Simulation summary

Q: What does PBE+D3 give for alpha-elemental gadolinium?
A: The isotropic shear modulus is 24.3 GPa, the Young's modulus of a randomly oriented polycrystal is 59.8 GPa, the orientation-averaged Poisson's ratio is 0.232, the elastic modulus C11 is 74.3 GPa, the elastic modulus C12 is 24.8 GPa and the elastic modulus C13 is 15.3 GPa.
When it is measured, the shear modulus is 22.2 GPa (polycrystal, 300 K, ultrasonic pulse), the Young's modulus is 54.8 GPa (hcp, 298 K), the Poisson's ratio is 0.259 (hcp, 300 K), the C11 is 66.67 GPa (hexagonal, single crystal, 298 K), the C12 is 24.99 GPa (hexagonal, single crystal, 298 K) and the C13 is 20.7 GPa (hexagonal, single crystal, 298 K).

Task: estimate the BLYP result for NbIr (P4/mmm).
Answer: isotropic shear modulus 89.4 GPa, Young's modulus of a randomly oriented polycrystal 238 GPa, orientation-averaged Poisson's ratio 0.328, elastic modulus C11 375 GPa, elastic modulus C12 134 GPa and elastic modulus C13 168 GPa
Experimentally, NbIr (P4/mmm) has a Young's modulus of 268 GPa (L1_0).

Task: estimate the r2SCANh result for chalcopyrite ZnSiP2 (I-42d).
Answer: isotropic shear modulus 60.6 GPa, Young's modulus of a randomly oriented polycrystal 150 GPa, orientation-averaged Poisson's ratio 0.237, elastic modulus C11 152 GPa, elastic modulus C12 63.2 GPa and elastic modulus C13 69.1 GPa

Task: estimate the rVV10 result for CsMnBr3 (P63/mmc).
Answer: isotropic shear modulus 8.31 GPa, Young's modulus of a randomly oriented polycrystal 21.8 GPa, orientation-averaged Poisson's ratio 0.314, elastic modulus C11 35.3 GPa, elastic modulus C12 13.8 GPa and elastic modulus C13 8.9 GPa

Q: What does BEEF-vdW give for rock-salt NaCl (No. 225)?
A: The isotropic shear modulus is 15.3 GPa, the Young's modulus of a randomly oriented polycrystal is 37.9 GPa, the orientation-averaged Poisson's ratio is 0.236, the elastic modulus C11 is 49.4 GPa, the elastic modulus C12 is 11.1 GPa and the elastic modulus C13 is 11.1 GPa.
Experimentally, NaCl (Fm-3m) has a shear modulus of 15 GPa (cubic, polycrystal, 293 K), a Young's modulus of 40 GPa (polycrystal, hot forged), a Poisson's ratio of 0.25 (rock salt), a C11 of 49 GPa (rock-salt, 298 K) and a C12 of 12.7 GPa (single crystal, 298 K, adiabatic).

Task: estimate the optB88-vdW result for L12 ZrRh₃ (No. 221).
Answer: isotropic shear modulus 112 GPa, Young's modulus of a randomly oriented polycrystal 285 GPa, orientation-averaged Poisson's ratio 0.280, elastic modulus C11 322 GPa, elastic modulus C12 163 GPa and elastic modulus C13 163 GPa

Q: What does HSE06 give for hcp hafnium metal?
A: The isotropic shear modulus is 72.1 GPa, the Young's modulus of a randomly oriented polycrystal is 178 GPa, the orientation-averaged Poisson's ratio is 0.233, the elastic modulus C11 is 204 GPa, the elastic modulus C12 is 67.7 GPa and the elastic modulus C13 is 60.4 GPa.
Experimentally, Hf (P63/mmc) has a shear modulus of 56 GPa (hcp), a Young's modulus of 141 GPa (293 K), a Poisson's ratio of 0.26 (293 K), a C11 of 181.1 GPa (hexagonal, single crystal, 293 K), a C12 of 77.2 GPa (single crystal, 298 K) and a C13 of 66.1 GPa (single crystal, 300 K).

Task: estimate the LDA result for zinc-blende AlAs (F-43m).
Answer: isotropic shear modulus 41.2 GPa, Young's modulus of a randomly oriented polycrystal 105 GPa, orientation-averaged Poisson's ratio 0.269, elastic modulus C11 112 GPa, elastic modulus C12 57.0 GPa and elastic modulus C13 57.0 GPa
As measured, it has a shear modulus of 42.4 GPa, a Young's modulus of 116 GPa, a Poisson's ratio of 0.3 (zincblende), a C11 of 119.3 GPa (zinc blende, 300 K) and a C12 of 57.2 GPa (zinc blende, 300 K).

Task: estimate the revPBE+D3 result for bismuth orthogermanate (No. 220).
Answer: isotropic shear modulus 42.6 GPa, Young's modulus of a randomly oriented polycrystal 102 GPa, orientation-averaged Poisson's ratio 0.194, elastic modulus C11 117 GPa, elastic modulus C12 24.8 GPa and elastic modulus C13 24.8 GPa
Measurements on it find a C11 of 115.8 GPa (single crystal, 298 K) and a C12 of 27 GPa (single crystal, 298 K).

Q: What does revTPSS give for AlB2-type scandium diboride?
A: The isotropic shear modulus is 207 GPa, the Young's modulus of a randomly oriented polycrystal is 461 GPa, the orientation-averaged Poisson's ratio is 0.114, the elastic modulus C11 is 514 GPa, the elastic modulus C12 is 48.0 GPa and the elastic modulus C13 is 72.7 GPa.
As measured, it has a Young's modulus of 480 GPa (experiment quoted from Levchenko et al.).

Q: What does MS2 give for C-type lutetium sesquioxide?
A: The isotropic shear modulus is 72.8 GPa, the Young's modulus of a randomly oriented polycrystal is 190 GPa, the orientation-averaged Poisson's ratio is 0.304, the elastic modulus C11 is 243 GPa, the elastic modulus C12 is 120 GPa and the elastic modulus C13 is 120 GPa.
Measurements on it find a shear modulus of 69.31 GPa (Mn2O3 type, polycrystal, 293 K, 96% dense, resonance), a Young's modulus of 204 GPa and a Poisson's ratio of 0.3 (ceramic).

Task: estimate the BLYP result for delafossite palladium cobalt oxide.
Answer: isotropic shear modulus 83.6 GPa, Young's modulus of a randomly oriented polycrystal 217 GPa, orientation-averaged Poisson's ratio 0.300, elastic modulus C11 281 GPa, elastic modulus C12 103 GPa and elastic modulus C13 110 GPa

Task: estimate the r2SCAN0 result for B1 lanthanum monotelluride.
Answer: isotropic shear modulus 22.6 GPa, Young's modulus of a randomly oriented polycrystal 60.4 GPa, orientation-averaged Poisson's ratio 0.338, elastic modulus C11 153 GPa, elastic modulus C12 16.5 GPa and elastic modulus C13 16.5 GPa

Q: What does r2SCAN+D4 give for B1 chromium(III) nitride?
A: The isotropic shear modulus is 197 GPa, the Young's modulus of a randomly oriented polycrystal is 477 GPa, the orientation-averaged Poisson's ratio is 0.208, the elastic modulus C11 is 625 GPa, the elastic modulus C12 is 96.4 GPa and the elastic modulus C13 is 96.4 GPa.
Experiment gives it a Young's modulus of 400 GPa (298 K). Experiment gives CrN (Fm-3m) a Poisson's ratio of 0.22 (film) and a C11 of 540 GPa (film, X-ray diffraction strain analysis of a polycrystalline coating).

Task: estimate the vdW-DF2 result for C15 TaV₂.
Answer: isotropic shear modulus 30.3 GPa, Young's modulus of a randomly oriented polycrystal 86.1 GPa, orientation-averaged Poisson's ratio 0.421, elastic modulus C11 229 GPa, elastic modulus C12 157 GPa and elastic modulus C13 157 GPa
In the lab, it shows a shear modulus of 47.8 GPa (10 K, resonant ultrasound spectroscopy) and a Poisson's ratio of 0.375 (300 K, resonant ultrasound spectroscopy). In the lab, TaV2 (alloy, Im-3m) shows a Young's modulus of 143.8 GPa (295 K, resonant ultrasound spectroscopy).

Task: estimate the PBE0 result for monoclinic zirconium(IV) oxide (No. 14).
Answer: isotropic shear modulus 95.7 GPa, Young's modulus of a randomly oriented polycrystal 249 GPa, orientation-averaged Poisson's ratio 0.300, elastic modulus C11 342 GPa, elastic modulus C12 178 GPa and elastic modulus C13 105 GPa
In experiments on it, the shear modulus is 97 GPa (baddeleyite), the Young's modulus is 245 GPa (monoclinic) and the Poisson's ratio is 0.3 (monoclinic, ceramic).

Q: What does AM05 give for forsterite (dimagnesium silicate) (No. 62)?
A: The isotropic shear modulus is 76.0 GPa, the Young's modulus of a randomly oriented polycrystal is 188 GPa, the orientation-averaged Poisson's ratio is 0.239, the elastic modulus C11 is 187 GPa, the elastic modulus C12 is 67.4 GPa and the elastic modulus C13 is 62.8 GPa.
Measurements on Mg2SiO4 (Pnma) find a shear modulus of 81 GPa (olivine, 298 K), a Young's modulus of 201.39 GPa (forsterite) and a Poisson's ratio of 0.239 (orthorhombic, polycrystal, 293 K).

Task: estimate the r2SCAN+rVV10 result for chromium(III) oxide chloride (No. 59).
Answer: isotropic shear modulus 35.7 GPa, Young's modulus of a randomly oriented polycrystal 86.7 GPa, orientation-averaged Poisson's ratio 0.213, elastic modulus C11 194 GPa, elastic modulus C12 35.7 GPa and elastic modulus C13 16.4 GPa

Task: estimate the LDA result for gamma-Ge3N4 (Fd-3m).
Answer: isotropic shear modulus 177 GPa, Young's modulus of a randomly oriented polycrystal 429 GPa, orientation-averaged Poisson's ratio 0.213, elastic modulus C11 403 GPa, elastic modulus C12 172 GPa and elastic modulus C13 172 GPa
When it is measured, the shear modulus is 141 GPa (γ, spinel, nanoindentation).

Task: estimate the HSE06 result for spinel cobaltosic oxide.
Answer: isotropic shear modulus 97.6 GPa, Young's modulus of a randomly oriented polycrystal 257 GPa, orientation-averaged Poisson's ratio 0.316, elastic modulus C11 326 GPa, elastic modulus C12 186 GPa and elastic modulus C13 186 GPa
In the lab, it shows a shear modulus of 83.7 GPa (polycrystal, 295 K, resonant ultrasound spectroscopy), a Young's modulus of 219 GPa (polycrystal, 295 K, resonant ultrasound spectroscopy) and a Poisson's ratio of 0.308 (polycrystal, 295 K, resonant ultrasound spectroscopy).

Q: What does r2SCAN+D3 give for Ti₃GeC₂ (No. 194)?
A: The isotropic shear modulus is 144 GPa, the Young's modulus of a randomly oriented polycrystal is 346 GPa, the orientation-averaged Poisson's ratio is 0.204, the elastic modulus C11 is 389 GPa, the elastic modulus C12 is 99.7 GPa and the elastic modulus C13 is 104 GPa.
Experiment gives it a shear modulus of 142 GPa (300 K, ultrasonic pulse echo), a Young's modulus of 343 GPa (312 MAX phase) and a Poisson's ratio of 0.19.

Q: What does r2SCAN+rVV10 give for tetragonal TlInSe2 (I4/mcm)?
A: The isotropic shear modulus is 16.4 GPa, the Young's modulus of a randomly oriented polycrystal is 42.0 GPa, the orientation-averaged Poisson's ratio is 0.281, the elastic modulus C11 is 49.9 GPa, the elastic modulus C12 is 18.8 GPa and the elastic modulus C13 is 18.2 GPa.
As measured, TlInSe2 (I4/mcm) has a C11 of 42.11 GPa (single crystal, ultrasonic pulse-echo overlap), a C12 of 12.59 GPa (single crystal, ultrasonic pulse-echo overlap) and a C13 of 8.93 GPa (single crystal, ultrasonic pulse-echo overlap).

Q: What does BLYP give for lanthanum calcium oxoborate (No. 8)?
A: The isotropic shear modulus is 38.2 GPa, the Young's modulus of a randomly oriented polycrystal is 100 GPa, the orientation-averaged Poisson's ratio is 0.311, the elastic modulus C11 is 146 GPa, the elastic modulus C12 is 56.1 GPa and the elastic modulus C13 is 67.5 GPa.

Q: What does B3LYP give for zircon-type LuPO4 (I41/amd)?
A: The isotropic shear modulus is 71.7 GPa, the Young's modulus of a randomly oriented polycrystal is 185 GPa, the orientation-averaged Poisson's ratio is 0.291, the elastic modulus C11 is 270 GPa, the elastic modulus C12 is 28.1 GPa and the elastic modulus C13 is 100 GPa.
Experimentally, LuPO4 (I41/amd) has a shear modulus of 73.3 GPa (Hill average of elastic constants measured by Brillouin scattering), a Young's modulus of 192.1 GPa (Hill average of elastic constants measured by Brillouin scattering), a Poisson's ratio of 0.31 (Hill average of elastic constants measured by Brillouin scattering), a C11 of 320 GPa (Brillouin scattering), a C12 of 36 GPa (Brillouin scattering) and a C13 of 115 GPa (Brillouin scattering).

Task: estimate the RPBE result for CsCl-type CsBr (Pm-3m).
Answer: isotropic shear modulus 3.53 GPa, Young's modulus of a randomly oriented polycrystal 9.28 GPa, orientation-averaged Poisson's ratio 0.316, elastic modulus C11 21.8 GPa, elastic modulus C12 1.7 GPa and elastic modulus C13 1.7 GPa
Measurements on it find a shear modulus of 8.8 GPa (cubic, polycrystal, 293 K), a Young's modulus of 22 GPa, a Poisson's ratio of 0.266 (polycrystal, 293 K, Hill average computed from single-crystal elastic constants), a C11 of 30.7 GPa and a C12 of 7.8 GPa (300 K).

Task: estimate the PBE0 result for LaPdBi (F-43m).
Answer: isotropic shear modulus 37.7 GPa, Young's modulus of a randomly oriented polycrystal 97.1 GPa, orientation-averaged Poisson's ratio 0.289, elastic modulus C11 136 GPa, elastic modulus C12 47.1 GPa and elastic modulus C13 47.1 GPa
Experiment gives it a Young's modulus of 83 GPa (half-Heusler, polycrystal, spark plasma sintered, PEM).

Q: What does MS2 give for rock-salt strontium monoxide (No. 225)?
A: The isotropic shear modulus is 60.9 GPa, the Young's modulus of a randomly oriented polycrystal is 150 GPa, the orientation-averaged Poisson's ratio is 0.233, the elastic modulus C11 is 186 GPa, the elastic modulus C12 is 47.6 GPa and the elastic modulus C13 is 47.6 GPa.
In the lab, it shows a shear modulus of 58.69 GPa (rock salt, single crystal, 298 K, Hill average from single-crystal constants, ultrasonic pulse), a Young's modulus of 143 GPa (cubic, polycrystal, 293 K, isotropic average from single-crystal data), a Poisson's ratio of 0.212 (rock salt, single crystal, 300 K, Hill average from single-crystal constants, ultrasonic pulse), a C11 of 160.1 GPa (rock salt, single crystal) and a C12 of 46 GPa (rocksalt).

Task: estimate the PBEsol result for half-Heusler titanium nickel stannide (No. 216).
Answer: isotropic shear modulus 74.5 GPa, Young's modulus of a randomly oriented polycrystal 190 GPa, orientation-averaged Poisson's ratio 0.273, elastic modulus C11 246 GPa, elastic modulus C12 85.6 GPa and elastic modulus C13 85.6 GPa
In experiments on it, the shear modulus is 67.5 GPa (half-Heusler, isotropic polycrystal, printed as c44, RUS), the Young's modulus is 171.6 GPa and the Poisson's ratio is 0.271 (half-Heusler, polycrystal, RUS).

Task: estimate the optB86b-vdW result for HoVO4 (I41/amd).
Answer: isotropic shear modulus 52.7 GPa, Young's modulus of a randomly oriented polycrystal 141 GPa, orientation-averaged Poisson's ratio 0.335, elastic modulus C11 260 GPa, elastic modulus C12 52.1 GPa and elastic modulus C13 87.8 GPa
In the lab, it shows a C11 of 246.4 GPa.

Task: estimate the BLYP result for B1 magnesium monosulfide.
Answer: isotropic shear modulus 47.5 GPa, Young's modulus of a randomly oriented polycrystal 116 GPa, orientation-averaged Poisson's ratio 0.218, elastic modulus C11 119 GPa, elastic modulus C12 43.2 GPa and elastic modulus C13 43.2 GPa

Q: What does r2SCANh give for zirconium dodecaboride (No. 225)?
A: The isotropic shear modulus is 216 GPa, the Young's modulus of a randomly oriented polycrystal is 501 GPa, the orientation-averaged Poisson's ratio is 0.157, the elastic modulus C11 is 448 GPa, the elastic modulus C12 is 141 GPa and the elastic modulus C13 is 141 GPa.
In the lab, it shows a C11 of 443 GPa (low-temperature measurement) and a C12 of 129 GPa (low-temperature measurement).

Task: estimate the rVV10 result for α-MoSi2 (I4/mmm).
Answer: isotropic shear modulus 176 GPa, Young's modulus of a randomly oriented polycrystal 407 GPa, orientation-averaged Poisson's ratio 0.154, elastic modulus C11 379 GPa, elastic modulus C12 103 GPa and elastic modulus C13 81.2 GPa
When it is measured, the shear modulus is 191 GPa, the Young's modulus is 421.69 GPa (293 K), the Poisson's ratio is 0.17 (298 K, approximate value), the C11 is 410 GPa (C11b, single crystal, 0 K values), the C12 is 104.2 GPa and the C13 is 87.5 GPa (C11b, single crystal, 0 K values).